First-principles data

When Al5Zn [Pmma, #51] is calculated with r2SCAN+SOC, the DOS within ~0.4 eV of EF is 0.351 states/eV per atom.

We ran MACE-MPA-0 (machine-learned potential) on Cd5Be3S7Te [Cm, #8] (-3% uniaxial deformation along [010], cell otherwise fixed) and found that its E_strained − E_unstrained is 4.929 meV per atom and its applied uniaxial stress (σ > 0 for tension) is -2.429 GPa.

We ran GGA-PBEsol on Sn3Si2 [R-3m, #166] and found that its V/N is 28.4 Å^3/atom.

When Ta3B4 [Immm, #71] (+1.2% biaxial strain parallel to (001)) is calculated with r²SCAN, the V/N is 10.5 Å^3/atom. Experimentally, unstrained Ta3B4 (Immm) has a volume of 10.30 Å³/atom (diffraction).

When BaAu5Zn [I-4m2] is calculated with vdW-DF-cx (remark: doubtful: it includes the strain energy of another functional's geometry), the formation energy per atom is -0.39 eV per atom.

When Ti8Fe6IrPt [I4/mmm, #139] (-1% biaxial strain parallel to (110)) is calculated with r²SCAN, the strain component in the direction normal to (110) is 0.840 %.

When Hf2NiCu3AlGa [P3m1] (+2.25% biaxial strain in the (0001) plane) is calculated with SCAN, the calculated energy gap is 0.00 eV.

When TaZn2 [Fd-3m] is calculated with r²SCAN, the DOS within ~0.2 eV of EF is 0.377 states/eV per atom, the polycrystalline shear modulus in the Voigt-Reuss-Hill approximation is 107.5 GPa, the isotropic Young's modulus in the Voigt–Reuss–Hill (VRH) scheme is 266.1 GPa, the C11 is 317.8 GPa, the C12 is 95.17 GPa and the C44 is 104.9 GPa.

We ran SevenNet-0 (machine-learned potential) on ZrTi3Ge2 [Fmm2, #42] (+0.8% [100] uniaxial strain) and found that its V/N is 17.7 Å^3/atom.

When AuSbS2 [Pnma, #62] is calculated with rev-vdW-DF2, the V/N is 23.5 Å^3/atom.

When CuRhF6 [P-3] is calculated with HSE06 (remark: doubtful: it includes the strain energy of another functional's geometry), the ΔE vs. R-3 order is 13.67 meV per atom.

When Sn4Pb2STe5 [P3m1, #156] (+1.5% [11-20] uniaxial strain) is calculated with GGA-PBEsol, the E_strained − E_unstrained is 0.917 meV per atom and the applied uniaxial stress (σ > 0 for tension) is 0.713 GPa.

We ran LDA on TiZr3SSe7 [P3m1] and found that its DOS within ~0.4 eV of EF is 0.244 states/eV per atom.

We ran r²SCAN on Hf3RhCo2Al3 [P-62m, #189] and found that its lattice parameter a is 6.984 Å, its c is 3.355 Å, its density is 9.809 g cm⁻³ and its average nearest-neighbor distance is 2.586 Å.

We ran GGA-PBEsol on HfMn2AsP [I4mm, #107] and found that its V/N is 13.6 Å^3/atom.

When AlB2P2Sb [P3m1] is calculated with GGA-PBEsol, the formation energy per atom is 0.01 eV per atom.

We ran PET-OMat-S (machine-learned potential) on CGeSi3 [Imm2, #44] (remark: without LO-TO splitting) and found that its ω_max(Γ) is 741 1/cm.

We ran HISS on C2Cl4N3As [Cmcm, #63] (using the C2Cl4N3P cell parameters) and found that its calculated energy gap is 4.79 eV.

When Hf2N2Se [P63/mmc] is calculated with HSE06, the calculated energy gap is 1.42 eV.

When Sn4As3P [Pm-3m, #221] is calculated with PET-OMat-S (machine-learned potential), the K0 is 67 GPa.

We ran PET-OMat-S (machine-learned potential) on Pt7Ni4 [P-1] (-2% biaxial strain in the (010) plane) and found that its V/N is 13.8 Å^3/atom.

We ran MACE-MPA-0 (machine-learned potential) on SrCoCuGa2 [P4/mmm, #123] and found that its formation energy per atom is -0.21 eV per atom.

We ran HSE03 on CsCl-type nickel monoaluminide and found that its calculated energy gap is 0.00 eV. When NiAl (Pm-3m) is measured, the band gap is 0 eV (CsCl structure, metallic, no gap).

We ran r²SCAN on Be8CoIrAl2 [P-4m2] and found that its V/N is 9.1 Å^3/atom.